CuC5NH5Cl3 (P-1): theory against experiment

Volume
- calculated, r2SCAN+rVV10: 12.01 Å³/atom
- measured: 12.58 Å³/atom (293 K, diffraction)